DFT results

Q: What does HSEsol give for wurtzite CuI?
A: The computed band gap E_g is 2.50 eV.
Experimentally, CuI (F-43m) has a band gap of 3.12 eV.

Task: estimate the GW (G0W0@PBE) result for 2H-WSSe [P63mc] (remark: doubtful).
Answer: computed E_g^dir 2.200 eV
As measured, WSSe (alloy, P63/mmc) has an optical gap of 1.77 eV (1 layer, micro-photoluminescence peak).

Task: estimate the r2SCAN meta-GGA result for Ag4Ga4SSe7 [#156] (2 GPa).
Answer: electronic density of states near the Fermi level (within about 0.4 eV) 0.505 states/eV per atom

Task: estimate the revTPSS result for HfZrGe2O8 [#82] (-0.8% biaxial strain parallel to (001)) (remark: doubtful).
Answer: orientationally averaged effective hole mass (harmonic average) 1.401 m0

Q: What does PET-OMAD-S (machine-learned potential) give for yttrium scandium aluminum nitride (YSc2AlN4) [#160] (remark: without LO-TO splitting)?
A: The highest optical phonon frequency at Γ is 673 cm⁻¹.

Q: What does r2SCAN+D4 give for wurtzite-stannite MgCu2SiS4?
A: The cell volume per atom is 18.4 Å³ per atom.
In experiments on MgCu2SiS4 (Pmn21), the volume is 18.83 Å³/atom (293 K, diffraction).

Q: What does r2SCAN meta-GGA give for Al2B4N5As [#8] (remark: doubtful: so small a gap may close between the k-points)?
A: The computed band gap E_g is 0.02 eV.

Task: estimate the LDA (VWN) result for rammelsbergite (NiAs2) (+0.8% biaxial strain parallel to (001)).
Answer: electronic density of states near the Fermi level (within about 0.2 eV) 0.412 states/eV per atom